{"compound": "tetragonal MgMnSe2", "space_group": "P-4m2, tetragonal", "method": "r²SCAN+rVV10", "bulk over shear modulus": 3.33, "longitudinal sound speed [km/s]": 4.35, "transverse sound speed [km/s]": 2.01, "mean sound speed [km/s]": 2.27, "Debye temperature [K]": 230, "minimum lattice thermal conductivity [W/(m K)]": 0.54}
{"compound": "rhombohedral Pd4As3Se5", "space_group": "R3, rhombohedral", "method": "DFT-r2SCAN", "remark": "metallic, and in good metals electrons carry most of the heat", "bulk over shear modulus": 2.92, "longitudinal sound speed [km/s]": 4.45, "transverse sound speed [km/s]": 2.16, "mean sound speed [km/s]": 2.43, "Debye temperature [K]": 268, "minimum lattice thermal conductivity [W/(m K)]": 0.67}
{"compound": "hexagonal Zr6RuSn2", "space_group": "P-62m, hexagonal", "method": "DFT-r2SCAN", "remark": "metallic, and in good metals electrons carry most of the heat", "bulk over shear modulus": 2.30, "longitudinal sound speed [km/s]": 4.93, "transverse sound speed [km/s]": 2.58, "mean sound speed [km/s]": 2.89, "Debye temperature [K]": 308, "minimum lattice thermal conductivity [W/(m K)]": 0.72}
{"compound": "trigonal Li3SmBi2", "space_group": "P-3m1, trigonal", "method": "DFT-r2SCAN", "remark": "metallic, and in good metals electrons carry most of the heat", "bulk over shear modulus": 1.30, "longitudinal sound speed [km/s]": 3.44, "transverse sound speed [km/s]": 2.12, "mean sound speed [km/s]": 2.34, "Debye temperature [K]": 244, "minimum lattice thermal conductivity [W/(m K)]": 0.52}
{"compound": "monoclinic KLiSi2O5", "space_group": "P2_1, monoclinic", "method": "DFT-r2SCAN", "bulk over shear modulus": 1.27, "longitudinal sound speed [km/s]": 6.02, "transverse sound speed [km/s]": 3.73, "mean sound speed [km/s]": 4.11, "Debye temperature [K]": 519, "minimum lattice thermal conductivity [W/(m K)]": 1.4}
{"compound": "orthorhombic V5Ru3", "space_group": "Cmmm, orthorhombic", "method": "DFT-r2SCAN", "remark": "metallic, and in good metals electrons carry most of the heat", "bulk over shear modulus": 2.07, "longitudinal sound speed [km/s]": 6.68, "transverse sound speed [km/s]": 3.62, "mean sound speed [km/s]": 4.04, "Debye temperature [K]": 509, "minimum lattice thermal conductivity [W/(m K)]": 1.4}
{"compound": "hexagonal Y5Sn3S", "space_group": "P6_3/mcm, hexagonal", "method": "DFT-r2SCAN", "remark": "metallic, and in good metals electrons carry most of the heat", "bulk over shear modulus": 1.37, "longitudinal sound speed [km/s]": 4.96, "transverse sound speed [km/s]": 3.01, "mean sound speed [km/s]": 3.33, "Debye temperature [K]": 334, "minimum lattice thermal conductivity [W/(m K)]": 0.69}
{"compound": "triclinic Fe3TiV2(PO4)6", "space_group": "P1, triclinic", "method": "r²SCAN+U", "bulk over shear modulus": 2.98, "longitudinal sound speed [km/s]": 7.95, "transverse sound speed [km/s]": 3.83, "mean sound speed [km/s]": 4.30, "Debye temperature [K]": 560, "minimum lattice thermal conductivity [W/(m K)]": 1.7}
{"compound": "orthorhombic MnAsS", "space_group": "Pmn2_1, orthorhombic", "method": "DFT-r2SCAN", "remark": "metallic, and in good metals electrons carry most of the heat", "bulk over shear modulus": 1.74, "longitudinal sound speed [km/s]": 4.86, "transverse sound speed [km/s]": 2.77, "mean sound speed [km/s]": 3.08, "Debye temperature [K]": 345, "minimum lattice thermal conductivity [W/(m K)]": 0.82}
{"compound": "Hf2NiPt", "space_group": "P21/m", "method": "DFT-r2SCAN", "remark": "metallic, and in good metals electrons carry most of the heat", "bulk over shear modulus": 3.58, "longitudinal sound speed [km/s]": 4.07, "transverse sound speed [km/s]": 1.84, "mean sound speed [km/s]": 2.07, "Debye temperature [K]": 238, "minimum lattice thermal conductivity [W/(m K)]": 0.64}
{"compound": "rhombohedral La4Zn3Al", "space_group": "R-3m, rhombohedral", "method": "DFT-r2SCAN", "remark": "metallic, and in good metals electrons carry most of the heat", "bulk over shear modulus": 1.88, "longitudinal sound speed [km/s]": 3.70, "transverse sound speed [km/s]": 2.06, "mean sound speed [km/s]": 2.29, "Debye temperature [K]": 228, "minimum lattice thermal conductivity [W/(m K)]": 0.49}
{"compound": "monoclinic Nb4P2S21", "space_group": "C2, monoclinic", "method": "r²SCAN+rVV10", "bulk over shear modulus": 2.21, "longitudinal sound speed [km/s]": 3.34, "transverse sound speed [km/s]": 1.77, "mean sound speed [km/s]": 1.98, "Debye temperature [K]": 207, "minimum lattice thermal conductivity [W/(m K)]": 0.47}
{"compound": "Sc8C3O", "space_group": "R-3m", "method": "DFT-r2SCAN", "remark": "metallic, and in good metals electrons carry most of the heat", "bulk over shear modulus": 1.59, "longitudinal sound speed [km/s]": 7.16, "transverse sound speed [km/s]": 4.19, "mean sound speed [km/s]": 4.65, "Debye temperature [K]": 538, "minimum lattice thermal conductivity [W/(m K)]": 1.3}
{"compound": "2H-stannic sulfide", "method": "r²SCAN+rVV10", "bulk over shear modulus": 1.58, "longitudinal sound speed [km/s]": 3.88, "transverse sound speed [km/s]": 2.27, "mean sound speed [km/s]": 2.52, "Debye temperature [K]": 263, "minimum lattice thermal conductivity [W/(m K)]": 0.58}
{"compound": "rhombohedral Sr4RhO6", "space_group": "R-3c, rhombohedral", "method": "DFT-r2SCAN", "bulk over shear modulus": 1.90, "longitudinal sound speed [km/s]": 5.63, "transverse sound speed [km/s]": 3.13, "mean sound speed [km/s]": 3.48, "Debye temperature [K]": 423, "minimum lattice thermal conductivity [W/(m K)]": 1.1}
{"compound": "orthorhombic titanium(II) telluride", "space_group": "Pnma, orthorhombic", "method": "DFT-r2SCAN", "bulk over shear modulus": 1.12, "longitudinal sound speed [km/s]": 4.17, "transverse sound speed [km/s]": 2.66, "mean sound speed [km/s]": 2.93, "Debye temperature [K]": 309, "minimum lattice thermal conductivity [W/(m K)]": 0.66}
{"compound": "tetragonal ScPtAg2", "space_group": "I4/mmm, tetragonal", "method": "DFT-r2SCAN", "remark": "metallic, and in good metals electrons carry most of the heat", "bulk over shear modulus": 3.03, "longitudinal sound speed [km/s]": 4.13, "transverse sound speed [km/s]": 1.98, "mean sound speed [km/s]": 2.22, "Debye temperature [K]": 257, "minimum lattice thermal conductivity [W/(m K)]": 0.68}
{"compound": "monoclinic NiPt3B2", "space_group": "C2/m, monoclinic", "method": "DFT-r2SCAN", "remark": "metallic, and in good metals electrons carry most of the heat", "bulk over shear modulus": 3.76, "longitudinal sound speed [km/s]": 4.68, "transverse sound speed [km/s]": 2.07, "mean sound speed [km/s]": 2.34, "Debye temperature [K]": 304, "minimum lattice thermal conductivity [W/(m K)]": 0.93}
{"compound": "tetragonal Sc2P3N7", "space_group": "P-42_1m, tetragonal", "method": "DFT-r2SCAN", "bulk over shear modulus": 1.66, "longitudinal sound speed [km/s]": 9.73, "transverse sound speed [km/s]": 5.63, "mean sound speed [km/s]": 6.25, "Debye temperature [K]": 852, "minimum lattice thermal conductivity [W/(m K)]": 2.5}
{"compound": "Th7Te12", "space_group": "P-6", "method": "r²SCAN+rVV10", "remark": "metallic, and in good metals electrons carry most of the heat", "bulk over shear modulus": 2.21, "longitudinal sound speed [km/s]": 3.69, "transverse sound speed [km/s]": 1.96, "mean sound speed [km/s]": 2.19, "Debye temperature [K]": 207, "minimum lattice thermal conductivity [W/(m K)]": 0.43}
{"compound": "tetragonal Ni4Au3", "space_group": "I4/mmm, tetragonal", "method": "DFT-r2SCAN", "remark": "metallic, and in good metals electrons carry most of the heat", "bulk over shear modulus": 4.59, "longitudinal sound speed [km/s]": 3.96, "transverse sound speed [km/s]": 1.63, "mean sound speed [km/s]": 1.84, "Debye temperature [K]": 230, "minimum lattice thermal conductivity [W/(m K)]": 0.70}
{"compound": "hexagonal TaV", "space_group": "P6_3/mmc, hexagonal", "method": "DFT-r2SCAN", "remark": "metallic, and in good metals electrons carry most of the heat", "bulk over shear modulus": 3.18, "longitudinal sound speed [km/s]": 4.94, "transverse sound speed [km/s]": 2.32, "mean sound speed [km/s]": 2.61, "Debye temperature [K]": 310, "minimum lattice thermal conductivity [W/(m K)]": 0.85, "expt.": "Ta0.5V0.5 (alloy, Im-3m): Debye temperature 273 K (calorimetric, low-temperature specific heat)"}
{"compound": "Nd4Ge3S12", "space_group": "R3c", "method": "DFT-r2SCAN", "bulk over shear modulus": 3.73, "longitudinal sound speed [km/s]": 4.11, "transverse sound speed [km/s]": 1.83, "mean sound speed [km/s]": 2.06, "Debye temperature [K]": 216, "minimum lattice thermal conductivity [W/(m K)]": 0.54}
{"compound": "TbNiB4", "space_group": "I4/mmm", "method": "DFT-r2SCAN", "remark": "metallic, and in good metals electrons carry most of the heat", "bulk over shear modulus": 1.31, "longitudinal sound speed [km/s]": 7.45, "transverse sound speed [km/s]": 4.58, "mean sound speed [km/s]": 5.05, "Debye temperature [K]": 698, "minimum lattice thermal conductivity [W/(m K)]": 2.0}
{"compound": "monoclinic K3Gd(PO4)2", "space_group": "P2_1/m, monoclinic", "method": "DFT-r2SCAN", "bulk over shear modulus": 1.86, "longitudinal sound speed [km/s]": 5.10, "transverse sound speed [km/s]": 2.85, "mean sound speed [km/s]": 3.18, "Debye temperature [K]": 392, "minimum lattice thermal conductivity [W/(m K)]": 1.0}
{"compound": "hexagonal ThRhAl", "space_group": "P-62m, hexagonal", "method": "DFT-r2SCAN", "remark": "metallic, and in good metals electrons carry most of the heat", "bulk over shear modulus": 2.81, "longitudinal sound speed [km/s]": 4.33, "transverse sound speed [km/s]": 2.13, "mean sound speed [km/s]": 2.39, "Debye temperature [K]": 260, "minimum lattice thermal conductivity [W/(m K)]": 0.64}
{"compound": "tetragonal LiLaTiO4", "space_group": "P4/nmm, tetragonal", "method": "DFT-r2SCAN", "bulk over shear modulus": 2.15, "longitudinal sound speed [km/s]": 6.46, "transverse sound speed [km/s]": 3.46, "mean sound speed [km/s]": 3.87, "Debye temperature [K]": 499, "minimum lattice thermal conductivity [W/(m K)]": 1.4}
{"compound": "trigonal BiGeTe3", "space_group": "P-31m, trigonal", "method": "r²SCAN+rVV10", "bulk over shear modulus": 1.84, "longitudinal sound speed [km/s]": 2.52, "transverse sound speed [km/s]": 1.41, "mean sound speed [km/s]": 1.57, "Debye temperature [K]": 145, "minimum lattice thermal conductivity [W/(m K)]": 0.28}
{"compound": "orthorhombic trinickel bis(arsenate)", "space_group": "Cmce, orthorhombic", "method": "r²SCAN+U", "bulk over shear modulus": 1.98, "longitudinal sound speed [km/s]": 6.77, "transverse sound speed [km/s]": 3.72, "mean sound speed [km/s]": 4.15, "Debye temperature [K]": 564, "minimum lattice thermal conductivity [W/(m K)]": 1.6}
{"compound": "monoclinic SrAg2GaF8", "space_group": "P2/m, monoclinic", "method": "DFT-r2SCAN", "bulk over shear modulus": 3.73, "longitudinal sound speed [km/s]": 3.41, "transverse sound speed [km/s]": 1.52, "mean sound speed [km/s]": 1.71, "Debye temperature [K]": 211, "minimum lattice thermal conductivity [W/(m K)]": 0.61}
{"compound": "triclinic C10H14B2CdCl4N2O4", "space_group": "P-1, triclinic", "method": "r²SCAN+rVV10", "bulk over shear modulus": 2.64, "longitudinal sound speed [km/s]": 3.93, "transverse sound speed [km/s]": 1.97, "mean sound speed [km/s]": 2.21, "Debye temperature [K]": 297, "minimum lattice thermal conductivity [W/(m K)]": 0.89}
{"compound": "tetragonal InTiMoO6", "space_group": "P4_2nm, tetragonal", "method": "r²SCAN+U", "bulk over shear modulus": 2.33, "longitudinal sound speed [km/s]": 7.77, "transverse sound speed [km/s]": 4.06, "mean sound speed [km/s]": 4.54, "Debye temperature [K]": 600, "minimum lattice thermal conductivity [W/(m K)]": 1.7}